We ran r2SCAN+rVV10 on Zr<sub>5</sub>Al<sub>3</sub> intermetallic (No. 193) and found that its average volume per atom is 20.7 Å³/atom.
When Ho<sub>2</sub>Os<sub>2</sub>Al intermetallic (No. 71) is calculated with r2SCAN meta-GGA, the average volume per atom is 20.1 Å³/atom.
When Ca14HgZnO16 (P4/mmm) is calculated with HSE06 hybrid DFT, the average volume per atom is 13.6 Å³/atom.
We ran r2SCAN+rVV10 on Ti(CO<sub>3</sub>)<sub>2</sub> (No. 147) and found that its average volume per atom is 10.4 Å³/atom.
When O3-NaTiO<sub>2</sub> is calculated with r2SCAN meta-GGA, the average volume per atom is 10.6 Å³/atom.
When Ti<sub>2</sub>BeSi<sub>2</sub> (titanium beryllium silicide) (No. 12) is calculated with r2SCAN meta-GGA, the average volume per atom is 13.3 Å³/atom.
When YZn<sub>12</sub> intermetallic (No. 139) is calculated with r2SCAN meta-GGA, the average volume per atom is 15.1 Å³/atom. In experiments on it, the volume is 15.73 Å³/atom (diffraction).
When Zr3TlN (Pm-3m) (no spin) is calculated with r2SCAN meta-GGA, the average volume per atom is 18.4 Å³/atom.
When fluorite-type RaF<sub>2</sub> is calculated with r2SCAN meta-GGA, the average volume per atom is 21.8 Å³/atom. In the lab, it shows a volume of 21.52 Å³/atom (diffraction).
When Co<sub>3</sub>Pd<sub>7</sub> intermetallic (No. 12) is calculated with r2SCAN meta-GGA, the average volume per atom is 14.1 Å³/atom.
When CuSnPTe (No. 160) is calculated with r2SCAN+rVV10, the average volume per atom is 25.4 Å³/atom.
When LiNbO3-type MgSnO<sub>3</sub> is calculated with r2SCAN+rVV10, the average volume per atom is 11.0 Å³/atom.
We ran r2SCAN meta-GGA on Tb<sub>5</sub>Se<sub>4</sub> (terbium selenide) (No. 166) and found that its average volume per atom is 25.5 Å³/atom.
We ran r2SCAN meta-GGA on HfTaMn intermetallic (No. 74) and found that its average volume per atom is 17.3 Å³/atom.
We ran r2SCAN meta-GGA on Mg3Pd (P63/mmc) and found that its average volume per atom is 19.3 Å³/atom. Experiment gives Mg3Pd (P63cm) a volume of 19.39 Å³/atom (293 K, diffraction).
We ran r2SCAN meta-GGA on Al2BiP (I-42d) and found that its average volume per atom is 25.6 Å³/atom.